Computed values

Compound & Space group & Case & Theory & Computed band gap [eV] & measured \\
\hline
Nb3B4 & No. 71 & uniaxial strain ε = +3.6% along [100] & PBEsol & 0.0 & unstrained Nb3B4 (Immm): band gap 0 eV (metallic, no gap) \\
NbW4PtAl2 & No. 6 & - & HSE06 & 0.0 & - \\
Cu2CdSnSeS3 & P1 & - & HLE16 & 0.8 & - \\
CuAgGe4N6 & No. 38 & - & HSE06 & 0.0 & - \\
Pd4Mg3Al & No. 229 & - & HSE06 & 0.0 & - \\
Pb2Sn2MgCdS6 & C2 & - & r²SCAN0 & 1.6 & - \\
La5As4Sb & No. 139 & biaxial ε∥ = +1.5%, (001) plane & SCAN & 0.0 & - \\
Nb3Si2 & No. 127 & P = 10 GPa & vdW-DF3-opt1 & 0.0 & - \\
SrCaZnS3 & No. 63 & - & r2SCAN & 2.9 & - \\
ilmenite-type ZnSnO3 & R-3 & +0.5% uniaxial strain along [0001] & PBEsol & 1.4 & unstrained ZnSnO3 (R-3): band gap 3.7 eV (powder, optical absorption) \\
Ti2N2S & No. 164 & - & PBEsol & 0.0 & - \\
CsCrP2S7 & No. 5 & - & HSE06 & 2.9 & - \\
cristobalite-type germanium dioxide & No. 92 & - & LDA & 3.6 & GeO2 (amorphous): optical gap 5.6 eV (absorption edge, fused glass) \\
C4H12CuN2O4 & P21/c & at 2 GPa & GW (G0W0@r²SCAN) & 4.9 & - \\
Ca4AgTiN2 & No. 38 & - & r2SCAN & 0.0 & - \\
MoReS2Te2 & No. 44 & biaxial ε∥ = -0.8%, (001) plane & PBEsol & 0.0 & - \\